[EAM (force field)] orthorhombic TiCuAl2 in Imm2, No. 44, ε_[010] = +4.5%, uniaxial (remark: doubtful: it relaxed to a cell whose proportions differ from the given one's by over 8%): mean atomic volume = 16 Å^3/atom
[HSE06] alpha-ferrous sulphate in Cmcm, No. 63, NSP calculation: theoretical band-gap energy = 4.0 eV
[SevenNet-0 (machine-learned potential)] Mn2FeNi in P4/mmm: E_f = 0.0 eV/atom
[MACE-MPA-0+D3(BJ) (machine-learned potential)] rhombohedral InAlPSb in R3m, No. 160, ε_[11-20] = -1%, uniaxial (remark: without LO-TO splitting): top zone-centre optical mode = 429 1/cm
[PET-OMAD-S (machine-learned potential)] simple cubic elemental antimony: Hill-averaged shear modulus G_H = 30.74 GPa, VRH-averaged elastic modulus E = 79.12 GPa, elastic constant C11 = 144.9 GPa, elastic constant C12 = 20.36 GPa, elastic constant C44 = 18.35 GPa, ν_VRH = 0.287; vs observed: Sb (R-3m): Young's modulus 77.759 GPa, Poisson's ratio 0.33 (293 K); Sb (trigonal, R-3m): shear modulus 20 GPa
[LAK] tetragonal BaYMn2O5 in P4/mmm, No. 123, ferromagnetic configuration: D(E) averaged from about 0.2 eV below to about 0.2 eV above E_F = 0.139 states/eV per atom, near-E_F spin polarization = 40.66 %, maximum local spin moment = 3.974 μ_B; vs observed: BaYMn2O5 (P4/nmm): ordered moment 3.91 μB (for Mn, powder neutron diffraction)
[PBEsol] NaLiSb2F12 in R-3m: cell parameter a = 5.679 Å, lattice constant c = 28.69 Å, ρ = 3.116 g/cm^3, mean NN distance = 1.935 Å
[PBEsol] rutile (titania), ε_[001] = +2%, uniaxial: mean atomic volume = 10 Å^3/atom; vs observed: unstrained TiO2 (P42/mnm): volume 10.40 Å³/atom (diffraction)
[PBE] Fe2PtPd in P4/mmm: D(E) averaged from about 0.2 eV below to about 0.2 eV above E_F = 0.603 states/eV per atom, average Fermi velocity = 4.325 10⁵ m/s, near-E_F spin polarization = -48.83 %, maximum local spin moment = 2.903 μ_B
[MACE-MPA-0 (machine-learned potential)] BaSr2Sn3O9 in P4/mmm, -3% biaxial strain in the (001) plane: mean atomic volume = 14 Å^3/atom
[PBE] tetragonal RbCaScN2 in P-4m2, No. 115: ρ = 2.713 g/cm^3, mean NN distance = 2.485 Å, cell parameter a = 4.270 Å, lattice constant c = 6.663 Å, ⟨d⟩ from the Ca site to its 4 NNs = 2.276 Å
[r2SCAN] RbTiSSe in Pmm2 (remark: doubtful: it includes the strain energy of another functional's geometry): E_f = -1.2 eV/atom
[PBEsol] monoclinic HfTa5C6 in C2/m, No. 12, applied [010]–[001] shear of +2.25%: D(E) averaged from about 0.4 eV below to about 0.4 eV above E_F = 0.301 states/eV per atom
[LDA] orthorhombic HfTiN2 in Pmmn, No. 59, -3% equibiaxial strain in (001): theoretical band-gap energy = 0.0 eV
[LDA+U] rhombohedral Ni3SO6 in R3, No. 146 (remark: not the ground state): maximum local spin moment = 1.698 μ_B
[HSE06@PBE] rhombohedral CdPtH6 in R-3, No. 148: theoretical direct gap E_g,dir = 3.289 eV
[PBE+D3(BJ)] rhombohedral antimony tritelluride in R-3m, No. 166, -2% equibiaxial strain in (0001): strain energy = 5.834 meV/atom, avg. in-plane stress (+ = tension) = -1.452 GPa
[MACE-MPA-0 (machine-learned potential)] Au3In in Pm-3m: mean atomic volume = 19 Å^3/atom; vs observed: Au3In (Pmmn): volume 17.98 Å³/atom (diffraction)
[HSE06@PBE] rhombohedral SnSiO4 in R-3m, No. 166, at 8 GPa: theoretical band-gap energy = 5.3 eV
[PBE] orthorhombic Pr3Ni2Si7 in Amm2, No. 38: cell parameter a = 4.179 Å, b-axis length = 4.082 Å, lattice constant c = 25.86 Å
[PBE] alpha-CsCl in Pm-3m: ρ = 3.752 g/cm^3, mean NN distance = 3.644 Å, cell parameter a = 4.208 Å, ⟨d⟩ from the Cl site to its 8 NNs = 3.644 Å; vs observed: density 3.995 g/cm³ (single crystal), a = 4.12 Å (CsCl type, from d-spacing of (100), powder X-ray diffraction)
[vdW-DF-C09] orthorhombic Ta2NbCN2 in Imm2, No. 44, -2% equibiaxial strain in (001): D(E) averaged from about 0.4 eV below to about 0.4 eV above E_F = 0.237 states/eV per atom
[HSEsol] SiSe2, sheet: CBM depth below vacuum = 5.1 eV
[PBEsol] YSc2GaN4 in I4/mmm: electron effective mass = 0.28 m_e